According to r²SCAN, La2FePtN (P4/mmm) has a shortest Fe–N bond length of 1.84 angstrom, a shortest La–N bond length of 2.62 angstrom and a shortest La–Pt bond length of 3.20 angstrom.
At the r2SCAN+rVV10 level, CsSbO3 (R-3) shows an E(VB) − E(VB−1) of 0.00 eV.
According to r2SCAN+rVV10, Ag2Sc2NpSe6 (C2/m) has a distance to the convex hull of 39 meV per atom, an energy of cohesion of 4.61 eV/atom, a volumetric mass density of 6.30 g cm⁻³ and a DFT+SOC formation energy of -1.338 eV/atom.
According to r²SCAN, TiVCP (P63mc) has an average Ti Bader charge of 1.61 e, an average V Bader charge of 1.41 e, an average C Bader charge of -1.83 e and an average P Bader charge of -1.18 e.
At the r2SCAN+rVV10 level, RaS (Fm-3m) shows an average volume per atom of 36 Å3/atom.
At the r²SCAN level, Ga3Al13 (Amm2) shows an intraband plasma frequency of 10.25 eV, an rms Fermi velocity ⟨v_F²⟩^(1/2) of 13.2 ×10⁵ m/s, a bulk resistivity × electron mean free path of 6.55 ×10⁻¹⁶ Ω m², a minimum plasma frequency of 9.98 eV, a highest plasma frequency ωp in any direction of 10.45 eV and a ρ × λ (best axis) of 6.37 ×10⁻¹⁶ Ω m².
At the r²SCAN level, C16 Zr2Ni (I4/mcm) shows a λ at the reflectance dip of 440 nm and a reflectance at the dip of 52 %.
At the r2SCAN+rVV10 level, Ga2CrTe4 (P-3m1) shows an average Ga Bader charge of 0.64 e, an average Cr Bader charge of 0.96 e and an average Te Bader charge of -0.56 e.
According to r2SCAN+U, Cs3Y3PuO8 (R-3m) has an average volume per atom of 20 Å3/atom.
At the r2SCAN+U+rVV10 level, Na2MnCl5 (Cmcm) shows an average Na Bader charge of 0.88 e, an average Mn Bader charge of 1.61 e and an average Cl Bader charge of -0.68 e.
According to r2SCAN+rVV10, C11H13F3O7 (P21) has an electron effective mass perpendicular to the bc plane of 2.7 mₑ, an electron effective mass along [010] of 2.8 mₑ and a me* along c of 7.6 mₑ.
According to r²SCAN, chalcopyrite CuGaS2 has a bulk modulus B of 86 GPa. When it is measured, the bulk modulus is 96 GPa.
At the r²SCAN level, ScCoGa3 (Pm-3m) shows a per-atom electron population of the occupied Sc(3d) states of 2.1, a barycentre of the filled part of the Sc 3d band referenced to the Fermi energy of -2.49 eV, a per-atom electron population of the occupied Co(3d) states of 7.9, a barycentre of the filled part of the Co 3d band referenced to the Fermi energy of -1.92 eV, a per-atom electron population of the occupied Ga(4s) states of 1.1 and a barycentre of the filled part of the Ga 4s band referenced to the Fermi energy of -7.05 eV.
According to r2SCAN with spin–orbit coupling, LiCa2NpO6 (R3) has an energy separation of the spin-split valence bands of 30 meV, a linear-in-k valence-band spin-splitting parameter of 0.27 eV Å and a conduction-band spin splitting of 32 meV.
At the r²SCAN level, PuRh3 (Pm-3m) shows a volumetric mass density of 14.2 g cm⁻³.
At the r²SCAN level, Ti5CuSb2 (I4/mcm) (remark: metallic, and in good metals electrons carry most of the heat) shows a B/G of 2.00, a longitudinal speed of sound of 5.59 km s⁻¹, a speed of sound (transverse waves) of 3.06 km s⁻¹, an average sound velocity of 3.41 km s⁻¹, a characteristic Debye temperature Θ of 392 K and a minimum lattice contribution to the thermal conductivity of 0.97 W/(m·K).
According to r²SCAN, V2Ni2Ga (Cmmm) has a bulk resistivity times mean free path along the axis where the product is largest of 24.2 ×10⁻¹⁶ Ω m².
According to r²SCAN, GdMnB4 (Pbam) has a magnetic moment at the Gd site of 6.99 μ_B and a magnetic moment at the Mn site of -2.10 μ_B.
According to r2SCAN+U, KU(PO4)2 (R-3) has a μ0M of 0.064 T.
According to HSE, ZrNiGe half-Heusler has a calculated electronic band gap of 0.8 eV.
At the r2SCAN+U level, Ba2InWO6 (I4/mmm) shows an average Ba Bader charge of 1.59 e, an average In Bader charge of 2.01 e, an average W Bader charge of 2.85 e and an average O Bader charge of -1.34 e.
At the HSE level, C7H13Cl2N3O2 (P21) shows a calculated electronic band gap of 5.6 eV.
According to r2SCAN shifted to the HSE06 gap with spin–orbit coupling, BaCaPb2Cl8 (Pmmm) has an index of refraction along a at a wavelength of 589 nm of 2.01, a refractive index along the b axis at 589 nm of 2.02 and a refractive index for 589 nm light polarised parallel to the c-axis of 2.01.
At the r²SCAN level, HfFe2Al10 (Cmcm) shows an average Hf Bader charge of 1.33 e, an average Fe Bader charge of -4.81 e and an average Al Bader charge of 0.83 e.